Li4WO5 (P-1) was studied in r2SCAN (remark: without LO-TO splitting), where its highest Γ-point phonon frequency equals 839 cm⁻¹.

orthorhombic VAg3Se2S2 (Cmm2, no. 35) was studied in r²SCAN+rVV10 (remark: without LO-TO splitting), where its highest Γ-point phonon frequency equals 397 cm⁻¹.

CaVF6 (P-1) was studied in r²SCAN+U (remark: without LO-TO splitting), where its highest Γ-point phonon frequency equals 638 cm⁻¹.

Within r²SCAN+U, monoclinic V4CaO8 (C2/m, no. 12) (remark: has imaginary modes; without LO-TO splitting) is found to have a highest Γ-point phonon frequency of 676 cm⁻¹.

Within r2SCAN, scheelite SrWO4 (I41/a) (remark: without LO-TO splitting) is found to have a highest Γ-point phonon frequency of 933 cm⁻¹. Experiment gives it a highest zone-centre phonon of 921 cm⁻¹ (room-temperature Raman scattering).

rhombohedral Fe2SnP3O12 (R-3c, no. 167) was studied in r²SCAN+U (remark: Force constants that were fitted to randomly displaced supercells do give a clearly imaginary mode, which these waves may have missed; without LO-TO splitting), where its highest Γ-point phonon frequency equals 1208 cm⁻¹.

Within r²SCAN+U, CuCoGaO4 (Imma) (remark: without LO-TO splitting) is found to have a highest Γ-point phonon frequency of 669 cm⁻¹.

Within r2SCAN, Cu2InGaSe4 (I-42m) (remark: without LO-TO splitting) is found to have a highest Γ-point phonon frequency of 251 cm⁻¹.

SrInF5 (C2/c) was studied in r2SCAN (remark: without LO-TO splitting), where its highest Γ-point phonon frequency equals 559 cm⁻¹.

Ba3Zr2VO9 (C2/m) was studied in r²SCAN+U (remark: without LO-TO splitting), where its highest Γ-point phonon frequency equals 784 cm⁻¹.

orthorhombic AlAu (Pnma, no. 62) was studied in r2SCAN (remark: without LO-TO splitting), where its highest Γ-point phonon frequency equals 329 cm⁻¹.

Zn3B7O13F boracite was studied in r2SCAN (remark: without LO-TO splitting), where its highest Γ-point phonon frequency equals 1406 cm⁻¹.

Within r²SCAN+rVV10, CH5ClNO3PZn (P21/c) (remark: without LO-TO splitting) is found to have a highest Γ-point phonon frequency of 3386 cm⁻¹.

Within r²SCAN+rVV10, monoclinic NiAu2(NH3)2(CN)4 (C2/c, no. 15) (remark: without LO-TO splitting) is found to have a highest Γ-point phonon frequency of 3559 cm⁻¹.

Within r2SCAN, hexagonal PdMgLa (P-62m, no. 189) (remark: without LO-TO splitting) is found to have a highest Γ-point phonon frequency of 264 cm⁻¹.

CaHfGeO5 (C2/c) was studied in r2SCAN (remark: has imaginary modes; without LO-TO splitting), where its highest Γ-point phonon frequency equals 870 cm⁻¹.

hexagonal GeS (P63mc, no. 186) was studied in r²SCAN+rVV10 (remark: without LO-TO splitting), where its highest Γ-point phonon frequency equals 378 cm⁻¹.

Within r2SCAN, cubic MgSr (Pm-3m, no. 221) (remark: without LO-TO splitting) is found to have a highest Γ-point phonon frequency of 171 cm⁻¹.

Within r²SCAN+rVV10, monoclinic Ir2SnS5 (P2/m, no. 10) (remark: without LO-TO splitting) is found to have a highest Γ-point phonon frequency of 464 cm⁻¹.

hexagonal Ga4Nb5 (P63/mcm, no. 193) was studied in r2SCAN (remark: without LO-TO splitting), where its highest Γ-point phonon frequency equals 303 cm⁻¹.

monoclinic ScPdSr2O6 (P21/c, no. 14) was studied in r2SCAN (remark: without LO-TO splitting), where its highest Γ-point phonon frequency equals 735 cm⁻¹.

Within r2SCAN, triclinic MoGdO4Br (P-1, no. 2) (remark: without LO-TO splitting) is found to have a highest Γ-point phonon frequency of 957 cm⁻¹.

Within r2SCAN, orthorhombic Sn2MgO3 (Pnma, no. 62) (remark: without LO-TO splitting) is found to have a highest Γ-point phonon frequency of 569 cm⁻¹.

Within r²SCAN+rVV10, orthorhombic GeSe2 (Fdd2, no. 43) (remark: without LO-TO splitting) is found to have a highest Γ-point phonon frequency of 323 cm⁻¹.

Within r²SCAN+U, monoclinic VYF7 (P21/c, no. 14) (remark: without LO-TO splitting) is found to have a highest Γ-point phonon frequency of 718 cm⁻¹.

B3 ZnO was studied in r2SCAN (remark: without LO-TO splitting), where its highest Γ-point phonon frequency equals 390 cm⁻¹. In the lab, ZnO (P63mc) shows a highest zone-centre phonon of 551.7 cm⁻¹ (single crystal, 10 K, inelastic neutron scattering).

Within r2SCAN, orthorhombic ZrPbO3 (Imma, no. 74) (remark: has imaginary modes; without LO-TO splitting) is found to have a highest Γ-point phonon frequency of 776 cm⁻¹.

tetragonal Sr3P2 (I-42d, no. 122) was studied in r²SCAN+rVV10 (remark: without LO-TO splitting), where its highest Γ-point phonon frequency equals 281 cm⁻¹.

Within PBEsol+U, tetragonal CuSrF4 (I4/mcm, no. 140) (remark: without LO-TO splitting) is found to have a highest Γ-point phonon frequency of 488 cm⁻¹.

RbSn4S8 (C2/m) was studied in r²SCAN+rVV10 (remark: without LO-TO splitting), where its highest Γ-point phonon frequency equals 337 cm⁻¹.

monoclinic In2Au2Se3S (C2, no. 5) was studied in r²SCAN+rVV10 (remark: without LO-TO splitting), where its highest Γ-point phonon frequency equals 337 cm⁻¹.

Within r2SCAN, Gd3RuO7 (Cmc21) (remark: without LO-TO splitting) is found to have a highest Γ-point phonon frequency of 785 cm⁻¹.